C6H10NO5P (P-1): theory against experiment

Volume
- calculated, r2SCAN+rVV10: 8.62 Å³/atom
- lab: 9.30 Å³/atom (293 K, diffraction)